tetragonal BPt2 (P4/mmm); HSE12s; density of states within about 0.4 eV of the Fermi level: 0.223 states/eV per atom
Fe4Co2SiGe (Pmn21), 2 + 2 superlattice; PBEsol; reflectance at 589 nm: 62.91 %; refractive index at 589 nm: 3.114; extinction coefficient at 589 nm: 4.081; refractive index at 193 nm: 1.950; extinction coefficient at 193 nm: 1.924
orthorhombic Ga4SSe4Te (Pmm2), (2+2) SL; r2SCAN; mean distance from S to its 2 nearest neighbours: 2.248 Å
trigonal HfS2Se2V (P-3m1), (2+2) SL; LDA; calculated band gap: 0.00 eV
tetragonal BaCaCuGe3Zn4 (P-4m2), (2+2) SL; PBEsol; volume: 19.3 Å³ per atom
Y4C2SeS (R3m), 1 + 1 superlattice; PBEsol (remark: doubtful: the gap is so narrow that the bands may be inverted); hole mass (harmonic mean over directions): 0.593 m_e
orthorhombic CCuInTbY (Pmmm), (3+3) SL; HSE06; density of states within about 0.4 eV of the Fermi level: 0.508 states/eV per atom; spin polarisation near the Fermi level: 1.22 %; largest spin moment on one atom: 6.032 μB
Ca2LaScCu2Se6 (P-1), 2 + 2 superlattice; PET-OMat-S (machine-learned potential); shear modulus (Hill average): 20.66 GPa; Young's modulus (Hill average): 54.26 GPa; Poisson's ratio (Hill average): 0.313; longitudinal speed of sound in a polycrystal: 3.932 km/s; transverse speed of sound in a polycrystal: 2.052 km/s; elastic Debye temperature: 235.7 K
orthorhombic GeS; LDA (remark: doubtful: it includes the strain energy of another functional's geometry); formation energy: -0.36 eV per atom [lab value: formation enthalpy -69 kJ/mol (orthorhombic)]
tetragonal CoGeSm (P4/nmm); MACE-MPA-0 (machine-learned potential); shear modulus (Hill average): 43.04 GPa; Young's modulus (Hill average): 108.9 GPa; elastic constant C11: 154.3 GPa; elastic constant C12: 40.22 GPa; elastic constant C13: 56.14 GPa; elastic constant C33: 95.05 GPa
Hf4ZrTiN2 (Cmmm), 1 + 1 superlattice; OFR2; density of states within about 0.4 eV of the Fermi level: 0.599 states/eV per atom
orthorhombic FeMnNi2 (Pmma), (2+2) SL; PBEsol (remark: not the ground state); volume: 10.6 Å³ per atom
tetragonal Fe2RbSe2 (I4/mmm); PBEsol; calculated band gap: 0.00 eV
monoclinic IrO4Ru (P21/c), (1+1) SL; PBEsol; calculated band gap: 0.00 eV
orthorhombic CoCu2 (Cmcm); r2SCAN; net magnetic moment: 0.61 μB per atom
trigonal CoIr2Si2 (P-3m1); OFR2; density of states within about 0.4 eV of the Fermi level: 0.285 states/eV per atom
trigonal ordered IrSn0.5Ge0.5 (P-3m1), (2+2) SL; PBEsol; density of states within about 0.4 eV of the Fermi level: 0.404 states/eV per atom
monoclinic AgH4Li3S2Se2 (P2), (2+2) SL; PET-OMat-S (machine-learned potential); volume: 17.9 Å³ per atom
orthorhombic OSn (Pmn21); rev-vdW-DF2; mean electron effective mass: 0.34 electron masses
rock-salt VN (Fm-3m); r2SCAN; volume: 8.7 Å³ per atom [lab value: volume 8.77 Å³/atom (diffraction)]
cubic OPb3Sn (Pm-3m); r²SCAN+rVV10; density of states within about 0.4 eV of the Fermi level: 0.288 states/eV per atom
trigonal AgAlS2 (P3m1); HSE06; lattice constant a: 3.519 Å; lattice constant c: 6.858 Å; density: 4.492 g/cm³; mean distance to the nearest neighbour: 2.413 Å; mean distance from Al to its 6 nearest neighbours: 2.419 Å [lab value: a = 3.5, c = 6.84 Å (diffraction); AgAlS2 (chalcopyrite, I-42d): density 3.94 g/cm³]
hexagonal Ga2Np (P6/mmm); PBEsol; net magnetic moment: 1.22 μB per atom
tetragonal CuSe2Tl (I-42d); PET-OMat-S (machine-learned potential); volume: 26.6 Å³ per atom [lab value: volume 24.81 Å³/atom (diffraction)]
ZrTiTaVN2 (Pma2), 2 + 2 superlattice; PET-OMat-S (machine-learned potential); volume: 12.9 Å³ per atom
monoclinic Ba2HgO4Zn (P21/m), (2+2) SL; mBEEF; mean electron effective mass: 0.66 electron masses
monoclinic B2TiV (P21/m), (4+4) SL; PBEsol; calculated band gap: 0.00 eV
monoclinic AuCs2CuTe2 (C2/m); r2SCAN (remark: doubtful); hole mass (harmonic mean over directions): 0.450 m_e
tetragonal AlMoNbW (P4/mmm), (1+1) SL; HSE06; density of states within about 0.4 eV of the Fermi level: 0.614 states/eV per atom; shear modulus (Hill average): 74.48 GPa; Young's modulus (Hill average): 200.7 GPa; elastic constant C11: 329.4 GPa; elastic constant C12: 150.0 GPa; elastic constant C13: 197.9 GPa
tetragonal GePd2Pt2Si (P4mm), (1+1) SL; PBEsol; density of states within about 0.4 eV of the Fermi level: 0.203 states/eV per atom
orthorhombic AgLiMgY (Pmm2), (2+2) SL; PBEsol; volume: 21.0 Å³ per atom
tetragonal Mg2TiZn (P4/mmm); RPA@r²SCAN (remark: doubtful: it includes the strain energy of another functional's geometry); formation energy: 0.02 eV per atom